Computed values

In experiments on FeSi2 (Cmce), the band gap is 0.85 eV (orthorhombic β, 298 K, direct).
Task: estimate the PBE0 result for orthorhombic iron disilicide.
Answer: computed band gap 2.33 eV

Measurements on Cu4O3 (I41/amd) find an optical gap of 1.37 eV (the onset of strong absorption, above a weaker tail, at room temperature, by optical absorption, on a film).
Task: estimate the PBE0 result for Cu4O3 [I41/amd] (on the r2SCAN structure).
Answer: computed band gap 3.26 eV

Q: What does vdW-DF3-opt2 give for B2 iron monoaluminide?
A: The C33 is 270 GPa, the C44 is 144 GPa and the C66 is 144 GPa.

Q: What does revPBE+D3 give for triclinic barium zinc diphosphate (BaZnP2O7) [P-1, no. 2]?
A: The formation enthalpy is -2.34 eV/atom.